When δ-AlO(OH) [No. 31] is calculated with PBE+D3, the shear modulus of a randomly oriented polycrystal is 142 GPa, the isotropic Young's modulus is 332 GPa, the effective isotropic Poisson ratio is 0.169, the elastic stiffness c11 is 407 GPa, the elastic stiffness c12 is 69.9 GPa and the elastic stiffness c13 is 94.1 GPa. In experiments on it, the shear modulus is 145.2 GPa (single crystal, Brillouin scattering). When rhombohedral Bi2Te3 [R-3m] is calculated with r2SCAN-L, the volume is 37.1 Å³/atom. Experiment gives it a volume of 33.95 Å³/atom (diffraction). When Na₂In₂GeS₆ [No. 9] is calculated with LDA, the formation energy is -0.76 eV per atom. We ran PBE on D022 TaPd₃ and found that its formation energy is -0.49 eV per atom. When it is measured, the formation enthalpy is -144.4 kJ/mol (direct synthesis calorimetry at 1473 K). We ran revTPSS on rock salt TaC and found that its formation energy is -0.70 eV per atom. Experimentally, it has a formation enthalpy of -35 kcal/mol (298 K). When orthorhombic PdGe is calculated with PBE, the formation energy is -0.45 eV per atom. We ran revPBE on aluminate sodalite Ca₄Al₆WO₁₆ [No. 217] and found that its unit cell dimension a is 9.524 Å. In experiments on it, a = 9.29 Å (diffraction). When CsCl-type TiNi is calculated with BEEF-vdW, the B_0 is 155 GPa. Experimentally, it has a bulk modulus of 140 GPa (B2). We ran evGW0 on Na₂ZnGe₂S₆ [No. 9] (on the r2SCAN structure) and found that its calculated E_g (direct) is 4.43 eV. Experiment gives it a band gap of 3.25 eV. We ran B3LYP on hexagonal CuS and found that its formation energy is -0.28 eV per atom. Experiment gives it a formation enthalpy of -53.1 kJ/mol (298 K). We ran r2SCANh on FeGe(OH)₆ [No. 1] and found that its shear modulus of a randomly oriented polycrystal is 52.5 GPa, its isotropic Young's modulus is 131 GPa and its effective isotropic Poisson ratio is 0.244. When NbFeSb half-Heusler is calculated with vdW-DF2, the elastic stiffness c33 is 248 GPa, the elastic stiffness c44 is 51.9 GPa and the elastic stiffness c66 is 51.9 GPa. We ran PBEsol on A15 V3Ga [Pm-3n] and found that its formation energy is -0.20 eV per atom. We ran vdW-DF-cx on Li₂EuGeS₄ [No. 121] and found that its volume is 19.9 Å³/atom. We ran PBEsol on SbSBr [Pnma] and found that its volume is 26.2 Å³/atom. Experimentally, SbSBr (Pnma) has a volume of 26.75 Å³/atom (diffraction). When cubic perovskite KZnF₃ is calculated with optB86b-vdW, the shear modulus of a randomly oriented polycrystal is 37.2 GPa, the isotropic Young's modulus is 96.3 GPa, the effective isotropic Poisson ratio is 0.295, the elastic stiffness c11 is 134 GPa, the elastic stiffness c12 is 50.1 GPa and the elastic stiffness c13 is 50.1 GPa. When it is measured, the shear modulus is 39.2 GPa (perovskite, 295 K, Hill average of measured single-crystal constants, ultrasonic pulse), the Poisson's ratio is 0.289 (perovskite, 295 K, Hill average of measured single-crystal constants, ultrasonic pulse), the C11 is 134.5 GPa and the C12 is 52.7 GPa. When 1T-CrTe2 [P-3m1] is calculated with optB88-vdW, the v_L is 3.07 km/s, the transverse sound velocity v_t is 1.63 km/s and the Debye temperature θ_D is 179 K. We ran LC-ωPBE on chalcopyrite LiGaTe₂ (on the r2SCAN+rVV10 structure) and found that its calculated E_gap is 6.82 eV. In the lab, it shows a band gap of 2.31 eV (chalcopyrite). When wurtzite AlN [P63mc] is calculated with OFR2, the unit cell dimension a is 3.112 Å and the cell parameter along the c axis is 4.994 Å. When it is measured, a = 3.11, c = 4.98 Å (wurtzite, 298 K, ultrafine powder, X-ray diffraction). When MgS [F-43m] is calculated with HSE06, the volume is 22.7 Å³/atom. In experiments on MgS (Fm-3m), the volume is 17.61 Å³/atom (diffraction). We ran HSE06, corrected for spin-orbit coupling on Nb₃Au [No. 223] and found that its formation energy is -0.15 eV per atom. We ran vdW-DF-cx on Re₄Si₇ [No. 8] and found that its formation energy is -0.43 eV per atom. We ran HSE06 on ferruccite (NaBF4) [Cmcm] and found that its formation energy is -3.10 eV per atom. Measurements on it find a formation enthalpy of -1844.7 kJ/mol (298 K). When Bi₁₂SiO₂₀ [No. 197] is calculated with r2SCAN+D4, the B_0 is 68 GPa. In experiments on Bi12SiO20 (I23), the bulk modulus is 63 GPa (powder, synchrotron X-ray diffraction under pressure).